First-principles data

dicopper telluride in Cmcm by revPBE → average DOS within approximately ±0.2 eV of the Fermi level 0.107 states/eV per atom
LiNb2O5 in Cmmm by DFT-r2SCAN → mean atomic volume 12.1 Å3/atom
Y2AlInN4 in R3m by MACE-MPA-0+D3(BJ) (machine-learned potential) → modulus of rigidity (Hill average) 90.05 GPa, E_VRH 232.3 GPa, C11 306.8 GPa, C12 137.7 GPa, C13 101.6 GPa, C33 364.2 GPa
Sc3InAl2N6 in P3m1, 4 GPa by DFT-PBEsol → mean atomic volume 10.3 Å3/atom
Y2CrMnO6 in P-6m2 by DFT-PBE → cell length a 3.545 angstrom, unit-cell parameter c 11.66 angstrom, crystallographic density D_x 4.979 g/cm3, average nearest-neighbor distance 2.012 angstrom, shortest center-to-vertex distance in the Y coordination polyhedron 2.273 angstrom, longest center-to-vertex distance in the Y coordination polyhedron 2.285 angstrom
YP2 in P6/mmm by rSCAN → mean atomic volume 18.6 Å3/atom
312 MAX phase Ti3C2Ge by DFT-r2SCAN → average DOS within approximately ±0.4 eV of the Fermi level 0.304 states/eV per atom
K2Br3 in R-3c by CHGNet 0.3.0 (machine-learned potential) → mean atomic volume 36.6 Å3/atom
LuInGa2O6 in P-3m1 by DFT-PBEsol → hole effective mass (harmonic mean over directions) 1.978 m0
rock salt mercury(II) sulfide by r2SCAN+D4 (remark: doubtful: it includes the strain energy of another functional's geometry) → total-energy difference E − E_P3221 154.7 meV atom⁻¹
TaNbAsP in Imm2, -3% (001) biaxial strain by DFT-PBE → mean atomic volume 16.3 Å3/atom
antifluorite dilithium selenide in Fm-3m by DFT (LDA) → hole effective mass (harmonic mean over directions) 0.563 m0
AlB2-type molybdenum diboride by DFT-PBEsol → mean atomic volume 8.6 Å3/atom [measured: volume 8.36 Å³/atom (diffraction)]
GaAlS3 in Pmn21 by PBE+D3(BJ) → electron effective mass m* 0.31 m0
BaSrP4O12 in P2/m by RPBE → hole effective mass (harmonic mean over directions) 2.872 m0
Y2MnFeO6 in P-6m2 by DFT-PBE (remark: not the ground state) → net magnetization 0.82 μB/atom
diantimony tritelluride in R-3m, -1.5% uniaxial strain parallel to [11-20] by DFT-HSE06 → calculated E_gap 0.00 eV [measured: unstrained Sb2Te3 (R-3m): band gap 0.3 eV (300 K)]
Mg3ZnS2Se2 in I4/mmm, +2.25% uniaxial strain along [100], other dimensions held by DFT-PBE → energy relative to the unstrained structure 3.360 meV atom⁻¹, uniaxial stress (tension positive) 2.497 GPa
wurtzite indium monophosphide in P63mc by DFT-PBE → mean atomic volume 26.4 Å3/atom [measured: InP (F-43m): volume 25.27 Å³/atom (diffraction)]
InAl4P2As3 in R3m by LAK → electron effective mass m* 0.36 m0
wurtzite aluminium nitride, 2.5 GPa by DFT-HSE06 → calculated E_g (direct) 5.668 eV [measured: AlN (wurtzite, P63mc) at ambient pressure: band gap 6.2 eV (300 K, direct)]
Rb2PdC2 in P-3m1 by DFT-HSE06 → calculated E_gap 2.43 eV [measured: optical gap 2.77 eV (at the absorption edge's inflection point, at an unstated temperature, by diffuse reflectance, on a powder)]
In2GaAlS6 in Cm by DFT-PBEsol → mean atomic volume 20.8 Å3/atom
InGaN2 in Cm by DFT-PBEsol → shortest center-to-vertex distance in the Ga coordination polyhedron 1.912 angstrom, longest center-to-vertex distance in the Ga coordination polyhedron 2.000 angstrom